Computed values

WO3 in P212121 / r²SCAN / computed direct gap Eg^dir: 3.38 eV [expt.: WO3 (P21/c): smallest direct gap 3.5 eV (direct optical gap, photoelectrochemical)]
Li₂Ga₂TeSe₃ in C2 / HSE06 / computed direct gap Eg^dir: 2.99 eV
KIrSe₂ in R-3m / HSE06 / computed direct gap Eg^dir: 2.12 eV
TlAgSe in Pnma / HSE06 / computed direct gap Eg^dir: 1.20 eV
PbGe₂S₃ in Ama2 / HSE06 / computed direct gap Eg^dir: 1.44 eV
MgZn₄As₃Br in P6₃mc / r²SCAN / computed direct gap Eg^dir: 0.93 eV
LaSBr in Pnma / HSE06 / computed direct gap Eg^dir: 3.66 eV
KMnP in P4/nmm / HSE06 / computed direct gap Eg^dir: 2.05 eV
KLiCuF₅ in Amm2 / HSE06 / computed direct gap Eg^dir: 2.30 eV / density: 3.15 g/cm^3
Ba₃CaMoO₇ in P2/m / HSE06 / computed direct gap Eg^dir: 2.98 eV
InSb₂S₄I in C2/m / HSE06 / computed direct gap Eg^dir: 2.15 eV
Zn2PBr in Pna21 / r²SCAN / computed direct gap Eg^dir: 2.39 eV
Rb₂PdC₂ in Pbcn / HSE06 / computed direct gap Eg^dir: 2.64 eV [expt.: Rb2PdC2 (P-3m1): smallest direct gap 2.77 eV (powder, diffuse reflectance)]
K₃OBr in C2/m / r²SCAN / computed direct gap Eg^dir: 1.15 eV
NaSrP in P6₃/mmc / r²SCAN+rVV10 / computed direct gap Eg^dir: 1.62 eV
KTiO(BO₃) in P3 / HSE06 / computed direct gap Eg^dir: 4.99 eV
SnGeI4 in P21/m / HSE06 / computed direct gap Eg^dir: 1.89 eV / computed fundamental gap including spin–orbit effects: 1.61 eV
CsF₃ in I4/mcm / HSE06 / computed direct gap Eg^dir: 4.50 eV
Au₃VTe₄ in P-43m / HSE06 / computed direct gap Eg^dir: 1.24 eV
Ca₂SnGeTe₄ in Cmc2₁ / HSE06 / computed direct gap Eg^dir: 1.05 eV
MgGeO₃ in Pbca / HSE06 / computed direct gap Eg^dir: 4.99 eV [expt.: optical gap 5.68 eV (polycrystal, 295 K, diffuse reflectance)]
Cs2AgGaF6 in C2/m / HSE06 / computed direct gap Eg^dir: 4.99 eV
LiBiNb₂O₇ in Aem2 / HSE06 / computed direct gap Eg^dir: 3.97 eV / computed fundamental gap including spin–orbit effects: 3.76 eV / density: 5.62 g/cm^3 / decomposition energy (negative if stable): 24 meV/atom
SnI₂·3H₂O in C2 / rev-vdW-DF2 / computed direct gap Eg^dir: 1.88 eV
Lu₂TeS₂ in R-3m / HSE06 / computed direct gap Eg^dir: 3.60 eV
K₂PbSnO₃ in R3m / HSE06 / computed direct gap Eg^dir: 2.03 eV
CsAsF6 in R-3 / r²SCAN / computed direct gap Eg^dir: 6.80 eV
NaTbW₂O₈ in P2 / r²SCAN (remark: 4f levels left out) / computed direct gap Eg^dir: 3.93 eV
Cs2S in Fm-3m / HSE06 / computed direct gap Eg^dir: 3.47 eV
KSrP in Pnma / r²SCAN+rVV10 / computed direct gap Eg^dir: 2.00 eV
KIrSeS in P3m1 / HSE06 / computed direct gap Eg^dir: 2.36 eV
YSeF in Pnma / HSE06 / computed direct gap Eg^dir: 4.15 eV